DFT results

Na10EuSn12 (space group #217) | PBE+U | V/N 31.6 Å³/atom [experiment: volume 30.70 Å³/atom (diffraction)]
ScAl3O6 (space group #8) | PW91 | V/N 10.6 Å³/atom
Ni2AgSn (space group #225), +3% [111] uniaxial strain | GGA-PBEsol | V/N 14.3 Å³/atom
Pt7PdGeSi7 (space group Pm) | PET-MAD-S 1.6 (machine-learned potential) | V/N 15.3 Å³/atom
ordered Ga0.75Al0.25P (space group #8) | MACE-MPA-0 (machine-learned potential) | V/N 21.0 Å³/atom
CdNi3O4 (space group #221), -0.5% [111] uniaxial strain | CHGNet 0.3.0 (machine-learned potential) | V/N 10.7 Å³/atom
HfTi2VS8 (space group Pmmm), -2% biaxial strain in the (100) plane | SevenNet-0 (machine-learned potential) | V/N 19.8 Å³/atom
ordered W0.25Mo0.75N (space group #10), -1.2% equibiaxial strain in (010) | PET-OMAD-S (machine-learned potential) | V/N 9.7 Å³/atom